DFT results

## wurtzite InN (P63mc)
HSE06 hybrid DFT results
formation energy: 0.1 eV/atom
experiment: formation enthalpy -4.8 kcal/mol (298 K)

## PdGa (P2$_{1}$3)
HSE06+D3 results
volume: 14 Å³/atom
experiment: volume 14.68 Å³/atom (295 K, diffraction)

## wurtzite-stannite Cu$_{2}$CdSiS$_{4}$
HSEsol results
volume: 19 Å³/atom
experiment: volume 19.24 Å³/atom (diffraction)

## marcasite-type RuSb$_{2}$
AM05 results
calculated band gap: 0.0 eV
experiment: band gap 0.3 eV (powder, 300 K, thermal activation of conductivity)

## Zn$_{2}$PN$_{3}$ (Cmc2$_{1}$)
r2SCANh results
formation energy: -0.6 eV/atom

## Rb$_{2}$ZrF$_{6}$ (P-3m1)
BEEF-vdW results
formation energy: -3.6 eV/atom

## RbClO$_{3}$ (R3m)
PET-OMat, harmonic, on a structure that the potential relaxed and DFT didn't results
remark: without LO-TO splitting
highest zone-center phonon frequency: 883 cm-1

## LaVI$_{5}$O$_{16}$ (P2$_{1}$/c)
PBE+D3 results
volume: 15 Å³/atom
experiment: volume 15.52 Å³/atom (293 K, diffraction)